DFT results

Crystal; Symmetry; Case; Method; Remark; Result; lab value
chalcopyrite CdSiAs2; I-42d, no. 122; -; HSE06; -; computed smallest direct gap 1.444 eV; band gap 1.6 eV (chalcopyrite, 298 K)
2H-Ge; -; uniaxially strained by -1% along [1-100]; Tersoff (force field); without LO-TO splitting; highest zone-center phonon frequency 336 cm-1; unstrained Ge (4-layer polytype, P63/mmc): highest zone-centre phonon 299 cm⁻¹ (powder, Raman)
BeZnS2; Pmc2_1, no. 26; -; PET-OMat-S+D3(BJ) (machine-learned potential); -; elastic Debye temperature 470.0 K; -
Ni5Al; Cmmm; -; PBEsol; -; lowest optical phonon at the zone centre (negative if imaginary) 192.1 cm⁻¹; -
MgAuCuGa; F-43m, no. 216; -; SG4; -; "density of states within about 0.2 eV of the Fermi level 0.219 states/eV per atom; mean Fermi velocity 12.56 10⁵ m/s; shear modulus (Hill average) 19.28 GPa; Young's modulus (Hill average) 54.59 GPa; elastic constant C11 111.0 GPa; elastic constant C12 105.9 GPa"; -
RuAgZn2; P4/mmm, no. 123; fixed RuCuZn2 cell; vdW-DF3-opt1; -; density of states within about 0.2 eV of the Fermi level 0.354 states/eV per atom; -
KGaSnS4; I-4, no. 82; -1.5% (001) biaxial strain; PET-MAD-S 1.6 (machine-learned potential); -; volume 28 Å³/atom; -
AgAl2Te3I; Cm, no. 8; -; PBEsol; -; hole mass (harmonic mean over directions) 0.580 m_e; -
Hg2Be4S3Se3; P3m1, no. 156; -; r2SCAN; -; volume 19 Å³/atom; -
AuAg2Zn; I-4m2, no. 119; -; r2SCAN; -; computed band gap 0.0 eV; -
LaCo2SiGe; I4mm, no. 107; -; HSE06; -; formation energy -0.5 eV/atom; -
ZnTe; P4_2/mnm, no. 136; -; r2SCAN; -; volume 30 Å³/atom; ZnTe (F-43m): volume 28.08 Å³/atom (diffraction)
AgIn2SbTe2; I-4m2; -; rev-vdW-DF2; -; computed band gap 0.0 eV; -
In3AlAs2Bi2; P3m1, no. 156; -; TPSS; -; computed band gap 0.0 eV; -
RuO2; P42/mnm; -; r2SCAN; -; lowest optical phonon at the zone centre (negative if imaginary) 182.0 cm⁻¹; -
ZrTiV2Si2; P4mm, no. 99; -; PET-MAD-S 1.6 (machine-learned potential); -; volume 15 Å³/atom; -